AM05 predicts that RuCuBi2O6 (space group R3) (remark: not the ground state) has a calculated bandgap of 0.00 eV.

DD-r²SCANH predicts that LiCa2PSe (space group P4/mmm) has a calculated bandgap of 2.60 eV.

GGA-PBEsol gives zincblende CdTe a calculated bandgap of 0.65 eV. Experimentally, it has a band gap of 1.51 eV (single crystal, 300 K, optical absorption).

GGA-PBEsol gives B3 BeS (+1.5% biaxial strain in the (110) plane, other dimensions held) a calculated bandgap of 2.89 eV. When unstrained BeS (F-43m) is measured, the band gap is 5.5 eV.

HSE predicts that AlIn3AsSb3 (space group Pmm2) has a calculated bandgap of 0.47 eV.

BEEF-vdW predicts that Ca<sub>3</sub>CdF<sub>8</sub> (space group Pm-3m) has a calculated bandgap of 5.05 eV.

LDA predicts that In6NP4As (space group P3m1) (at 0.5 GPa) has a calculated bandgap of 0.00 eV.

HISS gives TlGa<sub>3</sub>Al<sub>2</sub>N<sub>6</sub> (space group P3m1) a calculated bandgap of 1.84 eV.

HLE17 predicts that antiperovskite Mg<sub>3</sub>NSb (at 6 GPa) has a calculated bandgap of 1.39 eV. Experimentally, Mg3NSb (Pm-3m) has a smallest direct gap of 1.3 eV (film, 295 K, optical absorption onset).

HSE gives MgCdSnSe2S (space group Cm) a calculated bandgap of 0.81 eV.

rev-vdW-DF2 predicts that BSF (space group R3m) has a calculated bandgap of 3.90 eV.

HSE gives NbRh<sub>2</sub> (space group Fd-3m) a calculated bandgap of 0.00 eV.

evGW0@r²SCAN gives Ba<sub>2</sub>SrPbSe<sub>4</sub> (space group P2/m) (+2.25% biaxial strain in the (001) plane) a calculated bandgap of 3.12 eV.

GGA-PBEsol predicts that Pt5Rh (space group P-62m) has a calculated bandgap of 0.00 eV.

r²SCAN gives Mg<sub>2</sub>SnSiN<sub>4</sub> (space group I-42m) (at 4 GPa) a calculated bandgap of 1.97 eV.

HSE gives La<sub>2</sub>Fe<sub>2</sub>AlSiC (space group Cm) a calculated bandgap of 0.00 eV.